At the HSE06 level, the YPd$_{2}$Si$_{2}$(100) surface (I4/mmm) (thickness t = 8.2 Å) shows a calculated E$_{gap}$ of 0.00 eV. As measured, bulk YPd2Si2 (I4/mmm) has a band gap of 0 eV (a metal, no gap). At the N12 level, the Ta$_{3}$S$_{4}$(0001) surface (P6$_{3}$/m) (thickness t = 6.6 Å) shows a calculated E$_{gap}$ of 0.00 eV. According to LDA, the La$_{5}$PAs$_{4}$(100) surface (Immm) (thickness t = 4.3 Å) has a calculated E$_{gap}$ of 0.80 eV. According to r2SCAN+SOC, a sheet of Sn3CuO4 (Amm2) (2 layers) has a calculated E$_{gap}$ of 0.00 eV. According to r²SCAN, the (110) surface of CaY4Rh5 (P4/mmm) (4.8 Å film) has a calculated E$_{gap}$ of 0.00 eV. According to HSEsol, a (100) film of RbCaSb (about 11 Å thick) has a calculated E$_{gap}$ of 1.61 eV. According to HSE06, ZnCd3Te4 (P1) has a calculated E$_{gap}$ of 1.75 eV. According to HSE06, the (10-10) surface of Sc3Ga (P63/mmc) (10.7 Å film) has a calculated E$_{gap}$ of 0.00 eV. At the HISS level, W$_{3}$SeS (Cmcm) shows a calculated E$_{gap}$ of 0.00 eV. At the HSE06 level, ScIn$_{2}$N$_{3}$ (P$\bar{3}$m1) shows a calculated E$_{gap}$ of 2.24 eV. According to HSE06, the double perovskite MgLa$_{2}$IrO$_{6}$(010) surface (thickness t = 11.2 Å) has a calculated E$_{gap}$ of 1.45 eV. According to HSE06, La$_{2}$CdZnP$_{2}$O$_{2}$ (P$\bar{4}$m2) has a calculated E$_{gap}$ of 1.76 eV. At the HSE06 level, the (110) surface of CoPd4Al5 (P4/mmm) (8.5 Å film) shows a calculated E$_{gap}$ of 0.00 eV. According to PBEsol+DMFT, the ScFe$_{6}$Ge$_{6}$(10$\bar{1}$1) surface (P6/mmm) (thickness t = 3.8 Å) (remark: not the ground state) has a calculated E$_{gap}$ of 0.00 eV. At the LDA level, the Ca$_{2}$MgSe$_{3}$(100) surface (Immm) (thickness t = 8.1 Å) shows a calculated E$_{gap}$ of 1.19 eV. According to PBEsol, the (11-20) surface of Co3Ag (P-6m2) (3.9 Å film) has a calculated E$_{gap}$ of 0.00 eV. According to LDA, In$_{6}$Te$_{3}$SeS$_{4}$ (P1) has a calculated E$_{gap}$ of 0.00 eV. According to sX-LDA, the In$_{5}$P$_{4}$Sb(100) surface (Imm2) (thickness t = 8.5 Å) has a calculated E$_{gap}$ of 1.44 eV. According to N12-SX, BiPS (P1) (remark: doubtful: the cells may differ in a second way, such as a distortion that only some of them made, so their differences needn't come from the stated change) has a calculated E$_{gap}$ of 0.99 eV. At the HSE12s level, the (001) surface of SrPd4Si2 (P42/mnm) (9.4 Å film) shows a calculated E$_{gap}$ of 0.00 eV. At the WC level, TiCo$_{5}$ (Cmmm) shows a calculated E$_{gap}$ of 0.00 eV. According to TPSS, BaSrCaTaO6 (Cm) has a calculated E$_{gap}$ of 0.00 eV. According to HSEsol, the (110) surface of Sc3Pd2Zn (P4/mmm) (4.7 Å film) has a calculated E$_{gap}$ of 0.00 eV. At the LDA level, the NiTi(001) surface (Pnma) (thickness t = 10.1 Å) shows a calculated E$_{gap}$ of 0.00 eV. Experimentally, bulk NiTi (phase not stated) has a band gap of 0 eV (metallic, no gap). At the sX-LDA level, the CsSrBr$_{3}$(10$\bar{1}$1) surface (R$\bar{3}$) (thickness t = 13.4 Å) shows a calculated E$_{gap}$ of 4.65 eV. According to HSE06, Sr4Hf3TiO11 (Pm) (remark: doubtful) has a calculated E$_{gap}$ of 0.44 eV. According to PBEsol, ScZrIrAg (F$\bar{4}$3m) has a calculated E$_{gap}$ of 0.00 eV. At the HISS level, a (110)-oriented film of Ti$_{4}$IrCu (thickness of about 8 Å, with substitution of the outermost Cu by Li) shows a calculated E$_{gap}$ of 0.00 eV. At the r2SCAN0 level, Ag2SiSSe2 (Cmc21) shows a calculated E$_{gap}$ of 2.80 eV. According to HSE06, the KScSe$_{2}$(11$\bar{2}$0) surface (R3m) (thickness t = 13.8 Å) has a calculated E$_{gap}$ of 2.43 eV. At the r2SCAN0 level, In$_{2}$AlGaP$_{2}$As$_{2}$ (P2) shows a calculated E$_{gap}$ of 2.54 eV. According to HSEsol, the Sc$_{2}$AlNbO$_{7}$(010) surface (Cm) (thickness t = 13.3 Å) has a calculated E$_{gap}$ of 5.41 eV.